DFT results

We ran revPBE on NiCdGe8 (space group C222) and found that its V/N is 20 Å^3/atom.

When RuNiGeSi (space group Pm) (-2% biaxial strain in the (001) plane) is calculated with PBE, the strain energy E_s is 10.85 meV per atom and the average in-plane stress (σ_xx + σ_yy)/2 (tensile > 0) is -6.352 GPa.

We ran PET-OMat-S (machine-learned potential) on Pb5C4Ge (space group Imm2) (remark: without LO-TO splitting) and found that its top zone-centre optical mode is 494 cm^-1.

When GaSc2N3 (space group P-3m1) is calculated with PET-MAD-S 1.6+D3(BJ) (machine-learned potential), the bulk modulus is 226 GPa.

When HfZrSi2Se8 (space group I-4m2) is calculated with PBE, the calculated min. direct gap is 0.698 eV.

When RhCo2 (space group P-3m1) is calculated with PBE, the near-Fermi-level density of states (DOS, window half-width ≈ 0.2 eV) is 1.040 states/eV per atom, the spin polarisation near the Fermi level is -7.69 % and the max. atomic spin moment m_s is 1.673 μB.

When Sr4Bi2O (space group I4/mmm) is calculated with PBE, the crystal density is 5.769 g/cm3, the average nearest-neighbor distance ⟨d_NN⟩ is 2.905 Å, the a is 5.056 Å, the cell parameter along the c axis is 17.66 Å and the average of the 9 shortest interatomic distances from the Bi site is 3.552 Å. When it is measured, a = 4.995 Å (single crystal, 298 K, single-crystal X-ray diffraction).

We ran r2SCAN on CdZn3O4 (space group I-42m) (lattice fixed to that of MgZn3O4) and found that its harmonic mean of the directional hole effective masses is 0.411 m0.

We ran r2SCAN on wolfram (space group Im-3m) and found that its V/N is 16 Å^3/atom. Measurements on it find a volume of 15.85 Å³/atom (diffraction).

We ran PBEsol on CoNi2Si6 (space group Immm) and found that its near-Fermi-level density of states (DOS, window half-width ≈ 0.2 eV) is 0.133 states/eV per atom.

When Ta4TiN5 (space group P-6m2) is calculated with PET-OMat-S (machine-learned potential), the heat of formation is -1.3 eV atom⁻¹.

When CrNbS4 (space group P-6m2) (-2.4% biaxial strain in the (0001) plane) is calculated with rVV10 (remark: doubtful), the ε_⊥ (normal to the (0001) plane) is 0.962 %.

When BaAl2ZrO6 (space group P4/mmm) is calculated with HSE06@PBE, the calculated band gap is 3.6 eV.

When Mo3ReS5Se3 (space group P3m1) (uniaxially strained by +1.2% along [11-20]) is calculated with r2SCAN+D3(BJ), the V/N is 19 Å^3/atom.

When Na2CaSe2 (space group Ibam) is calculated with PBEsol, the crystal density is 2.740 g/cm3, the average nearest-neighbor distance ⟨d_NN⟩ is 2.817 Å, the a is 7.589 Å, the lattice constant b is 10.64 Å, the cell parameter along the c axis is 7.325 Å and the average of the 4 shortest interatomic distances from the Ca site is 2.817 Å.

We ran r2SCAN on B3P2As (space group I-4m2) (+1% uniaxial strain along [100]) and found that its harmonic mean of the directional hole effective masses is 0.258 m0, its strain energy E_s is 1.357 meV per atom and its applied uniaxial stress (σ > 0 for tension) is 3.640 GPa.

When ruthenium monoaluminide (space group P-6m2) is calculated with PBE, the near-Fermi-level density of states (DOS, window half-width ≈ 0.2 eV) is 0.524 states/eV per atom and the average electron speed at the Fermi level is 6.195 10⁵ m/s.

When SnPN3 (space group Amm2) is calculated with r2SCAN, the calculated band gap is 1.9 eV.

We ran PBE+D3(BJ) on SbI4 (space group Imma) (remark: doubtful) and found that its near-Fermi-level density of states (DOS, window half-width ≈ 0.4 eV) is 0.700 states/eV per atom.

When 4H-SiC (space group P63mc) (+2.4% uniaxial strain along [1-100]) is calculated with PBE (remark: without LO-TO splitting), the top zone-centre optical mode is 886 cm^-1. Measurements on unstrained SiC (3-layer polytype, F-43m) find a highest zone-centre phonon of 795 cm⁻¹ (Raman).

We ran PBEsol on ScAlN2 (space group R-3m) and found that its calculated min. direct gap is 2.522 eV.

When HfTi3N4 (space group Pm-3m) is calculated with vdW-DF-C09, the calculated band gap is 0.0 eV.

We ran PET-OMat-S (machine-learned potential) on TiTaNbCo9 (space group P4mm) (+1% equibiaxial strain in (001)) and found that its strain energy E_s is 1.925 meV per atom and its average in-plane stress (σ_xx + σ_yy)/2 (tensile > 0) is 2.537 GPa.

When In4P3Cl3 (space group P-1) (-1% equibiaxial strain in (001)) is calculated with PBE+D3(BJ), the V/N is 24 Å^3/atom.

When CdMgSn2O6 (space group R3) (-2.4% equibiaxial strain in (11-20)) is calculated with r2SCAN+D3(BJ), the electron band mass is 0.25 m0.

We ran MACE-MPA-0 (machine-learned potential) on fluorite hafnium(II) hydride (space group Fm-3m) (remark: without LO-TO splitting) and found that its top zone-centre optical mode is 1280 cm^-1.

We ran MACE-MPA-0 (machine-learned potential) on Ca2In2O5 (space group Ima2) (-1% equibiaxial strain in (001)) and found that its strain energy E_s is 1.888 meV per atom and its average in-plane stress (σ_xx + σ_yy)/2 (tensile > 0) is -2.087 GPa.

When BaFe2P2I2 (space group Immm) (+1% uniaxial strain along [100]) is calculated with LDA (remark: doubtful), the near-Fermi-level density of states (DOS, window half-width ≈ 0.2 eV) is 0.449 states/eV per atom and the spin polarisation near the Fermi level is -8.67 %.

When PtSiCSn (space group P3m1) (-0.75% equibiaxial strain in (0001)) is calculated with rev-vdW-DF2, the ε_⊥ (normal to the (0001) plane) is 0.392 %.

We ran r2SCAN on CoPdNiSi6 (space group Imm2) (uniaxially strained by +1.6% along [010]) and found that its V/N is 14 Å^3/atom.

We ran HSE06@PBE on cubic PbHfO3 (space group Pm-3m) (at 8 GPa) and found that its calculated min. direct gap is 3.524 eV. In the lab, PbHfO3 (perovskite, Pbam) at ambient pressure shows a band gap of 3.4 eV (optical measurement).

When MnNiO2 (space group P4/mmm) is calculated with PBEsol, the heat of formation is -0.9 eV atom⁻¹.